{"formula": "Li4OBr2", "sg": "I4/mmm", "case": "+0.75% uniaxial strain along [110]", "xc": "LAK", "cell volume per atom [A^3/atom]": 15.4}
{"formula": "CoPt3Ni4", "sg": "P4/mmm", "xc": "HSE06", "remark": "doubtful: it relaxed to a cell whose proportions differ from the given one's by over 8%", "heat of formation [eV atom⁻¹]": -0.27}
{"formula": "ZnCdPt₂", "sg": "Pmmm", "xc": "PBEsol", "minimum optical phonon frequency ω_min at the Γ point (imaginary modes negative) [cm⁻¹]": 81.35, "electron-phonon coupling parameter": 0.148, "electronic MFP λ_e (T = 300 K) [nm]": 34.01}
{"formula": "delta′-niobium nitride", "sg": "P6₃/mmc", "case": "uniaxially strained by -1.5% along [1-100]", "expt.": "unstrained NbN (Fm-3m): band gap = 0 eV (a metal, no gap)", "xc": "TPSS", "calculated energy gap [eV]": 0.00}
{"formula": "wurtzite silicon carbide", "case": "(11-20) in-plane biaxial strain of +1.5%, no out-of-plane cell relaxation", "xc": "PET-OMAD-S (machine-learned potential)", "strain energy [meV atom⁻¹]": 7.852, "mean in-plane stress σ_∥ (positive = tensile) [GPa]": 7.882}
{"formula": "Al₆RhBa", "sg": "P4/mmm", "xc": "HSE06", "calculated energy gap [eV]": 0.00}
{"formula": "GaHg₂CuS₄", "sg": "I-4", "xc": "HSE06", "calculated energy gap [eV]": 1.04}
{"formula": "MgHg₂Se₂Te", "sg": "Immm", "xc": "r²SCAN", "cell volume per atom [A^3/atom]": 24.5}
{"formula": "silver antimonate", "sg": "C2/m", "xc": "r²SCAN", "mean bond length between the Sb site and its 6 nearest neighbours [angstrom]": 2.002}
{"formula": "MoTa₂B₄", "sg": "Immm", "xc": "SevenNet-l3i5 (machine-learned potential)", "heat of formation [eV atom⁻¹]": -0.60}
{"formula": "Y₂CF₂", "sg": "P-3m1", "xc": "PET-MAD-S 1.6 (machine-learned potential)", "cell volume per atom [A^3/atom]": 14.8}
{"formula": "CuAlWNb", "sg": "Pmm2", "case": "using the NbWIrCu cell parameters", "xc": "HSE06", "density of states N(E) averaged over approximately E_F ± 0.2 eV [states/eV per atom]": 0.455, "average band velocity magnitude at E_F [10⁵ m/s]": 3.976}